Q: What does DFT-PBE give for PdPtSi2 (Pmn21, No. 31) (+3.38% [001]/[100] shear strain)?
A: The near-Fermi-level density of states (DOS, window half-width ≈ 0.2 eV) is 0.237 states/eV per atom.

Q: What does DFT-PBEsol give for NbInS4 (R-3m, No. 166)?
A: The near-Fermi-level density of states (DOS, window half-width ≈ 0.2 eV) is 0.472 states/eV per atom.

Task: estimate the DFT-PBEsol result for vanadium nitride (VN) (P63mc, No. 186) (remark: doubtful).
Answer: near-Fermi-level density of states (DOS, window half-width ≈ 0.2 eV) 0.472 states/eV per atom and Fermi-surface average of v_F 2.294 10⁵ m/s

Q: What does DFT (LDA) give for MgSc2Ga2 (P4/mbm) (+1.5% biaxial strain in the (001) plane, other dimensions held)?
A: The near-Fermi-level density of states (DOS, window half-width ≈ 0.2 eV) is 0.732 states/eV per atom.

Task: estimate the DFT-PBE result for PbSc3C (Pm-3m, No. 221) (-1.5% biaxial strain parallel to (001)).
Answer: near-Fermi-level density of states (DOS, window half-width ≈ 0.2 eV) 0.512 states/eV per atom, energy difference ΔE with respect to the unstrained lattice 6.561 meV/atom and average in-plane stress (σ_xx + σ_yy)/2 (tensile > 0) -3.778 GPa

Q: What does DFT (LDA) give for AlGaNAs (P3m1, No. 156)?
A: The near-Fermi-level density of states (DOS, window half-width ≈ 0.2 eV) is 0.081 states/eV per atom.

Q: What does DFT-PBEsol give for CrHfN2 (P-3m1, No. 164) (keeping the HfMoN2 lattice)?
A: The near-Fermi-level density of states (DOS, window half-width ≈ 0.2 eV) is 0.557 states/eV per atom, the Fermi-surface average of v_F is 2.550 10⁵ m/s, the spin polarization near E_F is 8.72 % and the maximum site-projected spin moment is 2.086 μ_B.

Q: What does DFT-PBEsol give for SnGe2 (P-3m1) (remark: doubtful)?
A: The near-Fermi-level density of states (DOS, window half-width ≈ 0.2 eV) is 0.059 states/eV per atom.

Q: What does DFT-PBEsol give for NiCdIn8 (C222)?
A: The near-Fermi-level density of states (DOS, window half-width ≈ 0.2 eV) is 0.434 states/eV per atom.

Q: What does DFT-PBEsol give for platinum silicide (PtSi) (P213, No. 198)?
A: The near-Fermi-level density of states (DOS, window half-width ≈ 0.2 eV) is 0.228 states/eV per atom.

Task: estimate the DFT-PBE result for ScTaH2 (Pmmm) (-1.5% biaxial strain in the (001) plane).
Answer: near-Fermi-level density of states (DOS, window half-width ≈ 0.2 eV) 0.352 states/eV per atom and Fermi-surface average of v_F 3.604 10⁵ m/s

Q: What does rVV10 give for WSnTe4 (P3m1)?
A: The near-Fermi-level density of states (DOS, window half-width ≈ 0.2 eV) is 0.712 states/eV per atom.

Q: What does DFT (r2SCAN) give for palladium monosilicide (PdSi) (Pm-3m, No. 221)?
A: The near-Fermi-level density of states (DOS, window half-width ≈ 0.2 eV) is 0.320 states/eV per atom and the Fermi-surface average of v_F is 9.764 10⁵ m/s.

Q: What does DFT-PBEsol give for WAgO3 (Pm-3m, No. 221)?
A: The near-Fermi-level density of states (DOS, window half-width ≈ 0.2 eV) is 0.228 states/eV per atom.

Q: What does GFN1-xTB (tight binding) give for B2NAs (P3m1, No. 156)?
A: The near-Fermi-level density of states (DOS, window half-width ≈ 0.2 eV) is 0.015 states/eV per atom, the G_H is 122.2 GPa, the Hill Young's modulus E_H is 311.6 GPa, the elastic constant C11 is 377.2 GPa, the elastic constant C12 is 163.8 GPa and the elastic constant C13 is 104.2 GPa.

Q: What does DFT-PBE give for FeOsSb3As (Pm, No. 6) (ε_[010] = +3%, uniaxial)?
A: The near-Fermi-level density of states (DOS, window half-width ≈ 0.2 eV) is 0.363 states/eV per atom and the uniaxial stress σ (positive in tension) is 4.061 GPa.

Task: estimate the DFT-PBE result for CrPAs (C2/m, No. 12) (+4.5% [010]/[001] shear strain).
Answer: near-Fermi-level density of states (DOS, window half-width ≈ 0.2 eV) 0.297 states/eV per atom, energy difference ΔE with respect to the unstrained lattice 7.068 meV/atom and τ_shear 3.605 GPa

Task: estimate the DFT (LDA) result for titanium aluminide (TiAl) (P4/nmm, No. 129) (-1.5% [100] uniaxial strain, lateral dimensions fixed).
Answer: near-Fermi-level density of states (DOS, window half-width ≈ 0.2 eV) 0.939 states/eV per atom

Q: What does DFT-PBE give for AuIrTi6 (Pm-3, No. 200) (+3% [001] uniaxial strain, lateral dimensions fixed)?
A: The near-Fermi-level density of states (DOS, window half-width ≈ 0.2 eV) is 1.272 states/eV per atom.

Q: What does DFT (LDA) give for L12 Ni3Fe (Pm-3m)?
A: The near-Fermi-level density of states (DOS, window half-width ≈ 0.2 eV) is 0.758 states/eV per atom, the spin polarization near E_F is -58.83 %, the G_H is 124.5 GPa, the Hill Young's modulus E_H is 323.6 GPa, the elastic constant C11 is 363.6 GPa and the elastic constant C12 is 222.4 GPa.
When Ni3Fe (Pm-3m) is measured, the C11 is 246 GPa (298 K) and the C12 is 153.8 GPa (rectangular parallelepiped resonance).

Q: What does DFT (LDA) give for EuAl2Si2 (P-3m1) (remark: doubtful)?
A: The near-Fermi-level density of states (DOS, window half-width ≈ 0.2 eV) is 0.633 states/eV per atom and the spin polarization near E_F is 74.60 %.

Task: estimate the MS2 result for β-iron monoboride (Pnma, No. 62).
Answer: near-Fermi-level density of states (DOS, window half-width ≈ 0.2 eV) 0.576 states/eV per atom, spin polarization near E_F -56.50 % and maximum site-projected spin moment 1.257 μ_B
Experiment gives FeB (Pnma) an ordered moment of 1.1 μB (for Fe, 4 K, magnetisation).

Task: estimate the DFT-PBEsol result for AlAgLa2 (P4/mmm, No. 123) (at 6 GPa) (remark: doubtful: the average over energy may be far from the value at the Fermi level itself, and can even change the other way).
Answer: near-Fermi-level density of states (DOS, window half-width ≈ 0.2 eV) 0.843 states/eV per atom

Q: What does vdW-DF give for Ag2YP2 (I4/mmm, No. 139)?
A: The near-Fermi-level density of states (DOS, window half-width ≈ 0.2 eV) is 0.440 states/eV per atom.

Q: What does PBE+SOC give for a nanosheet of tantalum diselenide (TaSe2)?
A: The near-Fermi-level density of states (DOS, window half-width ≈ 0.2 eV) is 0.725 states/eV per atom.

Q: What does DFT-PBE give for V2Ti2Si3Ge (Pm, No. 6) (+2% [010] uniaxial strain, lateral dimensions fixed)?
A: The near-Fermi-level density of states (DOS, window half-width ≈ 0.2 eV) is 0.756 states/eV per atom, the energy difference ΔE with respect to the unstrained lattice is 4.189 meV/atom and the uniaxial stress σ (positive in tension) is 4.683 GPa.

Q: What does DFT (r2SCAN) give for CuAgIrPt (P3m1, No. 156)?
A: The near-Fermi-level density of states (DOS, window half-width ≈ 0.2 eV) is 0.754 states/eV per atom, the Fermi-surface average of v_F is 4.478 10⁵ m/s, the spin polarization near E_F is -18.45 % and the maximum site-projected spin moment is 0.645 μ_B.

Q: What does DFT-PBE give for PbSnSbBi (R3m) (at 1 GPa)?
A: The near-Fermi-level density of states (DOS, window half-width ≈ 0.2 eV) is 0.542 states/eV per atom and the Fermi-surface average of v_F is 7.041 10⁵ m/s.

Q: What does DFT (r2SCAN) give for VNbSiN (R3m) (at 6 GPa)?
A: The near-Fermi-level density of states (DOS, window half-width ≈ 0.2 eV) is 0.912 states/eV per atom and the Fermi-surface average of v_F is 3.034 10⁵ m/s.

Q: What does DFT-PBE give for LiRhAl2 (Fm-3m) (on the lattice of LiRhGa2)?
A: The near-Fermi-level density of states (DOS, window half-width ≈ 0.2 eV) is 0.379 states/eV per atom, the Fermi-surface average of v_F is 8.003 10⁵ m/s, the free-carrier plasma energy averaged over all directions is 7.004 eV and the direction-averaged ρλ is 8.603 10⁻¹⁶ Ω m².

Task: estimate the WC result for ZnAuMn2 (P4/mmm, No. 123) (ε_[110] = +2.25%, uniaxial) (remark: not the ground state).
Answer: near-Fermi-level density of states (DOS, window half-width ≈ 0.2 eV) 0.604 states/eV per atom, Fermi-surface average of v_F 4.585 10⁵ m/s, spin polarization near E_F -44.76 % and maximum site-projected spin moment 3.745 μ_B

Task: estimate the DFT-PBEsol result for CuAu2 (P-3m1, No. 164) (-0.75% biaxial strain parallel to (0001)).
Answer: near-Fermi-level density of states (DOS, window half-width ≈ 0.2 eV) 0.295 states/eV per atom and Fermi-surface average of v_F 11.29 10⁵ m/s